First-principles data

tetragonal Cs₂OsO₂Cl₄ [I4/mmm]
functional: HSE06
calculated largest eigenvalue gap in the neighborhood of the Fermi level: 3.422 eV
calculated HOMO-LUMO energy gap ΔEHL: 3.422 eV

monoclinic Tl₂ZrSe₃ [P2₁/m]
functional: HSE06
calculated largest eigenvalue gap in the neighborhood of the Fermi level: 1.099 eV
calculated HOMO-LUMO energy gap ΔEHL: 1.099 eV

Hf2TiGeO8 [P2], neutral Hf vacancy (site 2 of 2), 36-atom cell
functional: HSE06
calculated largest eigenvalue gap in the neighborhood of the Fermi level: 2.156 eV
maximum site-projected spin moment: 1.204 μ_B

Ti3Ni4Si4 [C2/m], Hf substituting for Ti (6-fold site), 1 in 9
functional: PBE0
remark: doubtful
calculated largest eigenvalue gap in the neighborhood of the Fermi level: 0.467 eV
calculated HOMO-LUMO energy gap ΔEHL: 0.467 eV

rhombohedral InGaAl₃Sb₅ [R3m], Sn_Sb defect (site 3 of 5), substitution level 1/20
functional: r2SCAN
calculated largest eigenvalue gap in the neighborhood of the Fermi level: 0.447 eV
calculated HOMO-LUMO energy gap ΔEHL: 0.000 eV

orthorhombic KGeH₃ [Pmn2₁], Va_Ge⁰ defect, supercell of 40 atoms
functional: HISS
calculated largest eigenvalue gap in the neighborhood of the Fermi level: 3.442 eV
calculated HOMO-LUMO energy gap ΔEHL: 3.442 eV

CaNiF6 [R-3], Cl substituting for F, 1 in 24
functional: HSE06
calculated largest eigenvalue gap in the neighborhood of the Fermi level: 2.924 eV
calculated HOMO-LUMO energy gap ΔEHL: 2.924 eV

monoclinic Na₂AcSbTe₄ [P2/m], Teᵢ⁰ defect, supercell of 32 atoms
functional: SCAN0
calculated largest eigenvalue gap in the neighborhood of the Fermi level: 1.553 eV
calculated HOMO-LUMO energy gap ΔEHL: 1.553 eV

Cu₂CrSe₄, Ga_Cu defect in a sheet, substitution level 1/8
functional: HISS
remark: doubtful
calculated largest eigenvalue gap in the neighborhood of the Fermi level: 0.635 eV
calculated HOMO-LUMO energy gap ΔEHL: 0.464 eV

LiH2AsOF6 [Imma], neutral F vacancy (site 1 of 2), 44-atom cell
functional: r2SCAN
calculated largest eigenvalue gap in the neighborhood of the Fermi level: 1.959 eV
calculated HOMO-LUMO energy gap ΔEHL: 1.659 eV

RuTlF6 [R-3], Pd substituting for Ru, 1 in 4
functional: LC-ωPBE
remark: doubtful: the run may have ended in a false, metastable or unconverged electronic or spin state
calculated largest eigenvalue gap in the neighborhood of the Fermi level: 3.690 eV
calculated HOMO-LUMO energy gap ΔEHL: 0.000 eV

cubic Rb₂LiLuCl₆ [Fm3̄m]
functional: HSE06
calculated largest eigenvalue gap in the neighborhood of the Fermi level: 6.765 eV
calculated HOMO-LUMO energy gap ΔEHL: 6.765 eV

triclinic Bi₂Sb₄Se₄Te₅ [P1], Va_Te⁰ defect (site 2 of 5), supercell of 30 atoms
functional: B1WC
calculated largest eigenvalue gap in the neighborhood of the Fermi level: 0.471 eV
calculated HOMO-LUMO energy gap ΔEHL: 0.471 eV

CdSnGeO4 [Pmc21]
functional: r2SCAN
calculated largest eigenvalue gap in the neighborhood of the Fermi level: 0.613 eV
calculated HOMO-LUMO energy gap ΔEHL: 0.613 eV

tetragonal PtS, Mg_Pt defect, 6.25% Mg-doped
functional: HSE06
calculated largest eigenvalue gap in the neighborhood of the Fermi level: 1.505 eV
calculated HOMO-LUMO energy gap ΔEHL: 1.505 eV
observed: undoped PtS (P42/mmc): optical gap = 1.4 eV (at an unstated temperature, by diffuse reflectance)

monoclinic SnGeSi₂Se₈ [C2], Va_Sn⁰ defect, supercell of 48 atoms
functional: MGGAC
remark: doubtful
calculated largest eigenvalue gap in the neighborhood of the Fermi level: 1.226 eV

rhombohedral MgBiO₃ [R3], Na_Mg defect (site 2 of 2), substitution level 1/8
functional: HSE06
remark: doubtful
calculated largest eigenvalue gap in the neighborhood of the Fermi level: 1.093 eV

monoclinic Ca₃HfZr₂N₆ [C2/m]
functional: r2SCAN
calculated largest eigenvalue gap in the neighborhood of the Fermi level: 0.835 eV
calculated HOMO-LUMO energy gap ΔEHL: 0.835 eV

triclinic Li₆CuB₄O₁₀ [P1], Va_O⁰ defect (site 8 of 10), supercell of 42 atoms
functional: r²SCAN0
remark: doubtful
calculated largest eigenvalue gap in the neighborhood of the Fermi level: 4.911 eV

Sc2ZnO4 [R3m], Ti substituting for Sc (4-fold site), 1 in 8
functional: PBEsol
calculated largest eigenvalue gap in the neighborhood of the Fermi level: 3.170 eV
calculated HOMO-LUMO energy gap ΔEHL: 0.000 eV

InAl3N4 [R3m], Cd substituting for Al (site 1 of 3), 1 in 12
functional: HSE06
calculated largest eigenvalue gap in the neighborhood of the Fermi level: 1.839 eV
calculated HOMO-LUMO energy gap ΔEHL: 0.000 eV
maximum site-projected spin moment: 0.222 μ_B

orthorhombic BaSiO₃
functional: r²SCAN+rVV10
calculated largest eigenvalue gap in the neighborhood of the Fermi level: 5.351 eV
calculated HOMO-LUMO energy gap ΔEHL: 5.351 eV

GeSi7 [Pmma]
functional: HSEsol
calculated largest eigenvalue gap in the neighborhood of the Fermi level: 1.005 eV
calculated HOMO-LUMO energy gap ΔEHL: 1.005 eV

zincblende InP, Na_In defect, substitution level 1/16
functional: HSE06
calculated largest eigenvalue gap in the neighborhood of the Fermi level: 1.251 eV
calculated HOMO-LUMO energy gap ΔEHL: 0.000 eV
observed: undoped InP (zinc-blende, F-43m): band gap = 1.29 eV